First-principles data

| Crystal | Space group | System | observed | Method | Remark | Result |
|---|---|---|---|---|---|---|
| LaGaAl | Amm2, #38 | - | - | PET-OMat-S (machine-learned potential) | - | V/N 24.7 A^3/atom |
| ZrPtSn | F-43m | - | - | hybrid DFT (HSE06) | doubtful: it includes the strain energy of another functional's geometry | ΔH$_f$ -1.24 eV atom⁻¹ |
| Sr$_2$Ag$_2$SeTeF$_2$ | P4mm, #99 | - | - | DFT (PBEsol) | - | elastic constant C$_{13}$ 44.25 GPa; elastic constant C$_{33}$ 66.29 GPa; elastic constant C$_{44}$ 31.50 GPa; VRH Poisson's ratio 0.299; v$_L$ (polycrystal) 3.796 km/s; transverse acoustic velocity v$_T$ in polycrystalline form 2.032 km/s |
| Zr$_3$IrCoNiAl$_3$ | P$\bar{6}$, #174 | - | - | TPSS | - | ΔH$_f$ -0.71 eV atom⁻¹ |
| AgCuAl2O4 | P-6m2 | - | - | DFT (r2SCAN) | - | lattice parameter a 2.863 Å; lattice constant c 11.78 Å; crystallographic density D$_x$ 5.747 g/cm^3; average nearest-neighbour interatomic distance 1.918 Å; shortest O–neighbor distance in the first coordination shell 1.865 Å; longest O bond length in the first coordination shell 2.111 Å |
| HgMg$_2$S$_2$Se | R3m, #160 | - | - | DFT (r2SCAN) | without LO-TO splitting | maximum zone-center phonon frequency (no LO-TO splitting) 341 cm^-1 |
| ZrNb$_2$Pt | P4$_2$/mmc, #131 | - | - | hybrid DFT (HSE06) | - | calculated E$_g$ 0.00 eV |
| Rb2HgTe | Fm-3m | - | - | DFT (PBEsol) | - | static dielectric constant ε$_0$ 14.1 |
| RhPt$_2$Sn | P4/mmm, #123 | uniaxially strained by -1.2% along [110] | - | PET-OMat-S (machine-learned potential) | without LO-TO splitting | maximum zone-center phonon frequency (no LO-TO splitting) 190 cm^-1 |
| ScPdCoGa | F$\bar{4}$3m, #216 | - | - | SevenNet-0 (machine-learned potential) | not the ground state | ΔH$_f$ -0.62 eV atom⁻¹ |
| MgVI3Br | C2/m | - | - | HLE17 | - | largest local spin magnetic moment μ$_{spin}$ 2.845 μB |
| HgPbSn$_2$Te$_4$ | P2/m, #10 | - | - | DFT (PBEsol) | - | shear modulus (VRH average) 14.06 GPa; Hill Young's modulus E$_H$ 38.38 GPa; VRH Poisson's ratio 0.365; v$_L$ (polycrystal) 2.903 km/s; transverse acoustic velocity v$_T$ in polycrystalline form 1.339 km/s; elastic-constant Debye temperature T$_D$ 143.6 K |
| SnSb$_2$Te$_4$ | R$\bar{3}$m, #166 | - | volume = 31.94 Å³/atom (diffraction) | r²SCAN+rVV10 | - | V/N 32.6 A^3/atom |
| Ca$_2$Cu$_3$Sn | R$\bar{3}$m, #166 | in the Ca$_2$Pt$_3$Sn lattice | - | DFT (r2SCAN) | doubtful | bulk resistivity at room temperature 27.2 μΩ-cm |
| MgBe$_2$Zn$_2$Te$_5$ | R3m, #160 | - | - | GW (G₀W₀@r²SCAN) | - | calculated direct band gap 3.159 eV |
| SiO2 | P6322 | +2.25% shear strain between [11-20] and [1-100] | - | DFT (r2SCAN) | - | strain energy per atom 0.963 meV atom⁻¹; stress in shear 1.022 GPa |